Simulation summary

Within PET-MAD-S 1.6 (machine-learned potential), K2PbSnGeTe4 (Cm) is found to have a formation energy from the elements of -0.66 eV/atom.

As measured, unstrained Sr2Zn2As3 (C2/m) has a volume of 23.86 Å³/atom (173 K, diffraction). Sr2Zn2As3 (C2/m) (-2.4% biaxial strain in the (001) plane) was studied in DFT (r2SCAN), where its volume equals 23.3 A^3/atom.